First-principles data

compound, symmetry, case, method, remark, result, experiment
D019 Co3Pt (0001), -, 8.2-Å-thick slab, TASK, -, computed bandgap energy 0.00 eV, -
tetragonal La2Os4GaCu3C2, "I4mm, No. 107", -, HSEsol+SOC, doubtful: it includes the strain energy of another functional's geometry, energy relative to the composition-weighted average of LaOs2Ga2C and LaOs2Cu2C in their P4/mmm forms -41.81 meV per atom, -
monoclinic Ba2ThCu2S5, "C2/m, No. 12", "neutral sulfur-site vacancy (site 3 of 3), supercell size: 30 atoms", DSH, -, computed largest energy gap near the Fermi level 1.192 eV; computed occupied-unoccupied gap 1.192 eV, "undoped Ba2ThCu2S5 (C2/m): band gap 1.86 eV (single crystal, single-crystal optical measurement)"
tetragonal MgSc4Al5 (101), "P4/mmm, No. 123", 12.5-Å-thick slab, PBEsol, -, computed bandgap energy 0.00 eV, -
tetragonal LaCrFeP2, "I-4m2, No. 119", -, PBEsol, -, electronic density of states near the Fermi level (within about 0.4 eV) 0.775 states/eV per atom; spin polarisation in the vicinity of the Fermi level -13.99 %; maximum atom-resolved spin moment 1.438 Bohr magnetons, -
tetragonal CrCoPt2 (100), "I4/mmm, No. 139", 5.6-Å-thick slab, PBEsol+DMFT, not the ground state, computed bandgap energy 0.00 eV, -
tetragonal ZrTiPd (100), "I4mm, No. 107", 7.9-Å-thick slab, r2SCAN, -, computed bandgap energy 0.00 eV, -
orthorhombic LuSBr, "Pmmn, No. 59", "phosphorus-for-sulfur substitution, substitution level 1/8", HSE06+D3(BJ), -, computed largest energy gap near the Fermi level 1.913 eV; computed occupied-unoccupied gap 1.270 eV; net spin magnetisation per cell 1 Bohr magnetons; maximum atom-resolved spin moment 0.548 Bohr magnetons, -
rhombohedral NaBi2TaO6, "R3, No. 146", "neutral tantalum-site vacancy, 40-atom supercell, referenced to the pure elements", OFR2, doubtful: it includes the strain energy of another functional's geometry, E_f 12.99 eV, -
orthorhombic HfSnS4, "Imma, No. 74", -, PBEsol, -, bulk elastic modulus 41 GPa, -
monoclinic Pt2Ni3B2, "C2/m, No. 12", "neutral nickel-site vacancy (4-fold site), 35-atom supercell, referenced to the pure elements", PET-OMat-S (machine-learned potential), -, E_f 0.84 eV, -
Sn5Te7, P-3m1, "Bi substituting for Sn (site 2 of 3), 1 in 15", PET-OMat-S (machine-learned potential), doubtful: it includes the strain energy of another functional's geometry, substitution energy 0.04 eV, -
monoclinic TaPdNiTe3, "P21/m, No. 11", -, r2SCAN+D3(BJ), -, lattice constant a 7.613 angstrom; unit-cell edge length b 3.755 angstrom; lattice parameter c 10.32 angstrom; density ρ 8.557 g/cm3; avg. NN distance rNN 2.585 angstrom; angle β between the conventional lattice vectors a and c 106.4 °, -
monoclinic Ag10CuAu3, "Pm, No. 6", -, PBEsol, -, volume 16.4 Å³ per atom, -
hexagonal ZrCuSn, "P-6m2, No. 187", -, r2SCAN, -, formation energy per atom -0.39 eV per atom, -
rhombohedral ordered NiTe0.5Se1.5, "R-3m, No. 166", "free-standing 2D crystal, thickness of 2 layers", HSE06+D3(BJ), -, computed bandgap energy 0.00 eV, -
rhombohedral Mo3Co3Al2 (10-10), "R32, No. 155", 4.0-Å-thick slab, optB88-vdW, doubtful: it includes the strain energy of another functional's geometry, surface energy 2.33 J m⁻², -
rhombohedral PdAu2 (11-20), "R-3m, No. 166", 5.7-Å-thick slab, HSE06, -, computed bandgap energy 0.00 eV, -
tetragonal Ta5Ru3, "P4/mmm, No. 123", "hafnium-for-tantalum substitution (site 3 of 3), substitution level 1/20", HSE06, -, substitution energy -0.65 eV, -
tetragonal La2RhIn8, "P4/mmm, No. 123", "silver-for-indium substitution (site 2 of 3), x_Ag = 12.5%", PBEsol, -, lattice constant a 4.643 angstrom; lattice parameter c 12.23 angstrom; average bond length at the dopant site (12 nearest neighbors) 3.258 angstrom; ΔV/V (per-atom volumes) -1.777 %, -
rhombohedral Lu2CCl2, "R-3m, No. 166", -, PET-OMAD-S+D3(BJ) (machine-learned potential), -, volume 18.8 Å³ per atom, -
monoclinic MnBiS2Br, "C2/m, No. 12", "neutral sulfur-site vacancy (4-fold site), supercell size: 30 atoms", PBEsol+DMFT, not the ground state, largest screened d-shell local moment in the paramagnetic phase 4.841 Bohr magnetons; highest instantaneous on-site magnetic moment of the d electrons 4.858 Bohr magnetons, -
trigonal Ti2TaMo3, "P3m1, No. 156", -, HSEsol, -, electronic density of states near the Fermi level (within about 0.2 eV) 0.722 states/eV per atom, -
orthorhombic Ca3Zn9In2Ga, "Fmm2, No. 42", -, PBEsol, -, electronic density of states near the Fermi level (within about 0.4 eV) 0.413 states/eV per atom, -